Tl2WCl6 (Fm-3m): theory against experiment

Lattice constant a. In the lab it is 9.87 Å (diffraction). Calculations give 10.07 Å with PBE and 9.828 Å with r²SCAN.